compound	space group	system	expt.	theory	remark	computed E_g^dir [eV]
YSc2InN4	P2/m	ε_[001] = +1%, uniaxial	-	DFT-HSE06	-	1.879
bismuth sulphide	R-3m	at the lattice parameters of Bi2Se3	Bi2S3 (Pnma): smallest direct gap = 1.7 eV (electrodeposited film)	PBE0	-	2.005
ordered In0.5Ga0.5Se	P-6m2	-	-	r2SCAN+D3(BJ)	-	1.014
ScAlSi2O7	C2	+1.5% (100) biaxial strain	-	DFT-HSE06	-	6.515
zinc-blende GaP	F-43m	-	smallest direct gap = 2.9 eV (0 K)	r2SCAN+D3(BJ)-ATM	-	2.454
ordered Mg0.5Zn0.5Ga2O4	F-43m	-	Mg0.5Zn0.5Ga2O4 (alloy, spinel, Fd-3m): band gap = 4.75 eV (single crystal)	PBE0@PBE	-	5.465
high quartz (silicon(IV) oxide)	-	+1.5% (10-10) biaxial strain	unstrained SiO2 (P42/mnm): optical gap = 8.75 eV (single crystal, 290 K, optical absorption threshold)	HSE06@PBE	-	7.443
ScGa2AlO6	R3	[11-20]–[1-100] shear strain: +1.2%	-	DFT-PBEsol	-	3.853
zincblende cadmium monosulfide	F-43m	-	band gap = 2.42 eV (sphalerite, 298 K)	WC	-	0.937
RbFeTe2	C2/c	-	-	WC	-	0.453
tetragonal zirconium(IV) oxide	-	ε_[100] = +0.8%, uniaxial	ZrO2 (tetragonal, P42/nmc): smallest direct gap = 5.87 eV (film, nanostructure, 5 nm layers in Al2O3 nanolaminate, Al2O3 absorption subtracted, optical transmission and reflection)	HSE06@PBE	-	6.154
otavite (CdCO3)	R-3c	-	-	RPBE	-	4.105
ordered Si0.5Ge0.5	R-3m	ε_[0001] = +1.5%, uniaxial	-	GFN1-xTB (tight binding)	doubtful: the gap is so narrow that the bands may be crossed or inverted	0.824
GeSi4C7	P-6	-	-	HSE06@PBE	-	0.789
ordered W0.75Mo0.25O3	P4	-2% (100) biaxial strain	-	DFT-PBEsol	-	0.799
Sn2SSe	-	sheet	-	PBE0@PBE	-	1.966
LiLaTiO4	P4/nmm	-2.25% (001) biaxial strain	-	DFT-HSE06	-	4.115
ordered Ge0.5Si0.5O2	C2	-0.8% (001) biaxial strain	-	HSE06@PBE	-	6.481
ilmenite-type MgGeO3	R-3	-	MgGeO3 (Pbca): optical gap = 5.68 eV (polycrystal, 295 K, diffuse reflectance)	GLLB-SC	-	6.795
tin(IV) oxide	C2	+1% (001) biaxial strain	unstrained SnO2 (tetragonal, P42/mnm): band gap = 3.6 eV	PBE0@PBE	-	4.748
Pb3SSeTe	P3m1	-	-	AM05	-	0.454
MgTaNbO6	P-421m	-2.4% uniaxial strain along [001]	-	HSE06@PBE	-	4.380
W2Se3Te	-	sheet, +3.2% biaxial strain in its plane	-	RPBE	-	1.096
Zn2SSe	P3m1	+3% biaxial strain in the (0001) plane	-	HSE06@PBE	-	2.484